DFT results

* CoPd [P-3m1]: LAK net magnetization 1.2 μB/atom; vs measured: CoPd (phase not stated): saturation moment per atom = 1.16 μB
* Ca2HfRuO6 [C2/m]: DFT (PBE) net magnetization 0.2 μB/atom
* CrFe2Al [Fm-3m]: DFT (PBE) (remark: doubtful: the cell isn't fully relaxed) net magnetization 0.2 μB/atom; vs measured: saturation moment per atom = 0.3952 μB (2 K, SQUID)
* V4Mn2O9F3 [#38]: PBE+U net magnetization 0.7 μB/atom
* W2TaReS8 [P-6m2], +1% uniaxial strain along [11-20]: r2SCAN+D3(BJ) net magnetization 0.1 μB/atom
* MnTe [Cmcm], +2.4% uniaxial strain along [010]: DFT-LDA net magnetization 0.0 μB/atom
* MoFeNi2P2 [#38], biaxially strained by -2% in the (001) plane: DFT (PBEsol) net magnetization 0.3 μB/atom
* MnFeNi2 [#65], biaxially strained by +2.4% in the (100) plane: DFT (PBEsol) net magnetization 0.0 μB/atom
* Fe2PdPt [#156], lattice parameters set to Fe2PdNi values: DFT (PBEsol) net magnetization 1.5 μB/atom
* YFe2CoH6 [#38], lattice parameters set to YV2CoH6 values: DFT (PBE) net magnetization 0.4 μB/atom
* MnBi2Se4 [#12], biaxially strained by -0.5% in the (001) plane: DFT (PBE) net magnetization 0.7 μB/atom
* Cu3Au-type PtNi3: DFT (PBEsol) net magnetization 0.6 μB/atom; vs measured: saturation moment per atom = 0.38 μB (Cu3Au type (L1_2), ordered, annealed, ordered; extrapolated to 0 K)